Computed values

| compound | symmetry | functional | remark | result | measured |
|---|---|---|---|---|---|
| tetragonal NiIr₂Ga₃ | P4/mmm, No. 123 | DFT (r2SCAN) | - | absorptive part of the interband relative permittivity at 3 eV 12; absorptive part of the interband relative permittivity at 5 eV 8.2 | - |
| tetragonal Mg₄Au₅Sb | P4/mmm, No. 123 | DFT (r2SCAN) | - | colour parameter L* 91; a* value 0.00; CIELAB b* 1; CIELAB chroma 1 | - |
| monoclinic C₈H₅FO₄ | P2₁/m, No. 11 | r²SCAN+rVV10 | - | elastic modulus c11 18.6 GPa; elastic modulus c12 1.6 GPa; elastic modulus c13 10.3 GPa; elastic modulus c22 46.7 GPa; elastic modulus c23 4.4 GPa; elastic modulus c33 21.0 GPa | - |
| hexagonal Ba₃InRuIrO₉ | P6₃mc, No. 186 | DFT (r2SCAN) | - | E_f -2.1 eV atom⁻¹ | - |
| monoclinic RbAmGeS₄ | P2₁, No. 4 | r²SCAN+rVV10 | - | net magnetization 0.38 T | - |
| tetragonal SrRhIrGa₂ | I4̄m2, No. 119 | DFT (r2SCAN) | - | E_f -0.7 eV atom⁻¹ | - |
| tetragonal lanthanum(III) phosphate (LaPO₄) | I4₁/a, No. 88 | r²SCAN shifted to the HSE06 gap | - | long-wavelength index of refraction 1.78; optical permittivity ε_opt 3.18; n(589 nm) 1.80; double refraction at long wavelengths 0.003; Δn(589 nm) 0.003; V-number 69 | LaPO4 (monazite, P21/c): refractive index = 1.785 (at 589 nm, least principal value) |
| monoclinic KNaScF₅ | C2/c, No. 15 | DFT (r2SCAN) | - | hull distance 45 meV/atom; cohesive energy 4.94 eV atom⁻¹; ρ_calc 2.56 g/cm³ | - |
| BaFeP2O7 | P21/c | r²SCAN+U | - | elastic modulus c46 9.3 GPa | - |
| monoclinic SrLaNiRuO₆ | Pc, No. 7 | r²SCAN+U | - | elastic modulus c44 80.0 GPa; elastic modulus c55 77.5 GPa; elastic modulus c66 70.0 GPa; elastic modulus c15 3.1 GPa; elastic modulus c25 0.2 GPa; elastic modulus c35 -0.3 GPa | - |
| tetragonal BaInBi₂ | P4/mmm, No. 123 | r²SCAN+rVV10 | metallic, and in good metals electrons carry most of the heat | B/G 1.88; speed of sound (longitudinal) 2.81 km/s; S-wave velocity VS 1.57 km/s; mean sound velocity vm 1.74 km/s; Debye temperature θD 163 K; minimum lattice thermal conductivity 0.32 W/mK | - |
| Cu2SnV3(PO4)6 | P1 | r²SCAN+U | - | mean atomic volume 12 A^3/atom | - |
| Pd6CuAl2 | P42/mnm | DFT (r2SCAN) | - | ⟨ε2^inter⟩ (800–2500 nm) 33 | - |
| tetragonal Na₂MnOsO₆ | I4/m, No. 87 | hybrid DFT (HSE06) | - | size of the largest magnetic moment inside any manganese atomic sphere 3.24 μB; size of the largest magnetic moment inside any osmium atomic sphere 0.39 μB | - |
| orthorhombic Zr₄C₂Sb | Cmcm, No. 63 | DFT (r2SCAN) | - | electric field gradient Vzz at C -0.63 ×10²¹ V/m²; asymmetry parameter η of the C EFG tensor 0.21; electric field gradient Vzz at Sb -9.37 ×10²¹ V/m²; asymmetry parameter η of the Sb EFG tensor 0.44; absolute value of the nuclear quadrupole coupling constant of antimony 123 MHz; highest pure quadrupole resonance frequency of antimony 35.7 MHz | - |
| C4N5S3Cl3 | P21/m | r²SCAN+rVV10 | - | mean atomic volume 17 A^3/atom | volume = 17.36 Å³/atom (293 K, diffraction) |